{"compound": "cotunnite (PbCl2)", "space_group": "Pnma", "lab value": "band gap 4.88 eV (orthorhombic, 298 K)", "method": "HSE06@PBE", "calculated lowest direct bandgap [eV]": 5.004}
{"compound": "moissanite-6H (SiC)", "system": "starting from the P63mc structure", "lab value": "SiC (cubic, F-43m): smallest direct gap 6.0 eV (300 K)", "method": "PW91", "calculated lowest direct bandgap [eV]": 3.163}
{"compound": "HfZrO4", "space_group": "#65", "method": "PBE0@PBE", "calculated lowest direct bandgap [eV]": 6.404}
{"compound": "Al2B4N3P3", "space_group": "Amm2", "method": "LAK", "calculated lowest direct bandgap [eV]": 1.679}
{"compound": "In8Se5S3", "space_group": "#156", "method": "HSE06@PBE", "calculated lowest direct bandgap [eV]": 1.054}
{"compound": "YAlO3", "space_group": "#167", "system": "under biaxial strain of +2.25% in the (0001) plane, other dimensions fixed", "method": "r²SCAN", "calculated lowest direct bandgap [eV]": 5.477}
{"compound": "Bi2O2Se", "space_group": "I4/mmm", "system": "+1.5% uniaxial strain along [001], other dimensions held", "method": "HSEsol", "calculated lowest direct bandgap [eV]": 1.982}
{"compound": "PbGeC2", "space_group": "#115", "method": "r²SCAN", "calculated lowest direct bandgap [eV]": 0.564}
{"compound": "Al2SeS", "space_group": "#31", "system": "+1% axial strain along [001] at fixed cross-section", "method": "GW (G0W0@PBE)", "calculated lowest direct bandgap [eV]": 2.686}
{"compound": "CdHgS2", "space_group": "#156", "method": "PBE", "calculated lowest direct bandgap [eV]": 0.271}
{"compound": "RbTlO2", "space_group": "#166", "method": "PW91", "calculated lowest direct bandgap [eV]": 0.934}
{"compound": "SnSiS2Se2", "system": "two-dimensional crystal", "method": "HSE06", "calculated lowest direct bandgap [eV]": 1.474}
{"compound": "SnWO5", "space_group": "#38", "system": "under biaxial strain of +2% in the (010) plane, other dimensions fixed", "method": "HSE03", "calculated lowest direct bandgap [eV]": 1.415}
{"compound": "Cu4InGa3O8", "space_group": "P-3m1", "method": "LAK", "calculated lowest direct bandgap [eV]": 1.895}
{"compound": "SrTiO3", "space_group": "#194", "system": "(0001) biaxial strain, ε = +1.2%", "lab value": "unstrained SrTiO3 (Pm-3m): smallest direct gap 3.85 eV (spectroscopic ellipsometry at room temperature)", "method": "PBE0", "calculated lowest direct bandgap [eV]": 4.033}
{"compound": "galena (PbS)", "system": "shear strain of +1.2% between the [001] and [110] directions", "lab value": "unstrained PbS (rocksalt, Fm-3m): smallest direct gap 0.41 eV (300 K, direct)", "method": "HSE06@PBE", "calculated lowest direct bandgap [eV]": 0.848}
{"compound": "Ga4AlP5", "space_group": "R3m", "method": "HSE06", "calculated lowest direct bandgap [eV]": 2.701}
{"compound": "SnPb3Br8", "space_group": "#187", "method": "HSE06", "calculated lowest direct bandgap [eV]": 3.361}
{"compound": "NaCuCl2", "space_group": "#123", "method": "GW (G0W0@PBE)", "calculated lowest direct bandgap [eV]": 2.485}
{"compound": "Cd6S2Se3Te", "space_group": "P31m", "system": "+2.4% uniaxial strain along [0001]", "method": "TASK", "calculated lowest direct bandgap [eV]": 2.150}
{"compound": "sodalite-type MgO", "system": "under biaxial strain of -3% in the (001) plane, other dimensions fixed", "lab value": "unstrained MgO (Fm-3m): band gap 7.7 eV (approximate)", "method": "LDA (VWN)", "calculated lowest direct bandgap [eV]": 2.739}
{"compound": "LaBiSc2O6", "space_group": "P-3m1", "system": "on the lattice of LaYSc2O6", "method": "PBEsol0", "calculated lowest direct bandgap [eV]": 4.128}
{"compound": "Hf3Si3N8", "space_group": "#174", "method": "HSE03", "calculated lowest direct bandgap [eV]": 3.277}
{"compound": "GaAlO3", "space_group": "R3c", "system": "-2% biaxial strain in the (0001) plane", "lab value": "GaAlO3 (alloy, R-3c): band gap 6.45 eV (film, XPS energy-loss onset)", "method": "HSE06@PBE", "calculated lowest direct bandgap [eV]": 5.655}